Task: estimate the r2SCAN result for N substituting for O (site 1 of 3) in ScLuAl2O6 in P-3m1 (1 in 18).
Answer: net spin magnetic moment per cell 1 μ_B and maximum local spin moment 0.486 μ_B

Task: estimate the r2SCAN+D3(BJ) result for a two-dimensional (2D) nanosheet of ThTe3 in No. 11 (1 layer).
Answer: reciprocal of the direction-averaged inverse hole effective mass 0.534 m_0

Task: estimate the LDA result for the (11-20) surface of Cs2FI in R-3m (9.6 Å film).
Answer: ionization potential 5.4 eV

Task: estimate the LDA result for S_C^0 in Al2CS in No. 160 (28-atom cell).
Answer: net spin magnetic moment per cell 0.000 μ_B and maximum local spin moment 0.000 μ_B

Task: estimate the PBE result for N_C (site 3 of 6) in SnSi5C6 in No. 156 (16.7% N).
Answer: theoretical energy of the lowest unoccupied state relative to the highest occupied state 0.000 eV

Q: What does PBE+D3 give for BiSb3S4Br4 in Pm?
A: The reciprocal of the direction-averaged inverse hole effective mass is 0.786 m_0.

Task: estimate the r2SCAN result for Nb3VC2(11-20) surface in No. 156 (6.2 Å film).
Answer: WF 3.3 eV

Q: What does PBEsol+D3 give for In4AlAs3PSb in No. 1?
A: The reciprocal of the direction-averaged inverse hole effective mass is 0.063 m_0 and the In4AlP4Sb–In4AlAs4Sb mixing energy (I-4 endmembers as reference) is 0.458 meV per atom.

Experiment gives CsLaZnTe3 (Cmcm) a volume of 37.97 Å³/atom (153 K, diffraction).
Task: estimate the PET-MAD-S 1.6 (machine-learned potential) result for CsLaZnTe3 in Cmcm.
Answer: atomic volume 39 A^3/atom

Task: estimate the LDA result for N substituting for S (site 1 of 3) in TiPb2S6 in P-3m1 (4.17% N).
Answer: net spin magnetic moment per cell 1 μ_B and maximum local spin moment 0.639 μ_B

Task: estimate the PBEsol+D3(BJ) result for Ga2AlSb3 in No. 20.
Answer: theoretical largest energy gap near the Fermi level 0.495 eV and theoretical energy of the lowest unoccupied state relative to the highest occupied state 0.495 eV

Task: estimate the PBEsol result for FePd(10-10) surface in No. 194 (4.6 Å film).
Answer: WF 4.9 eV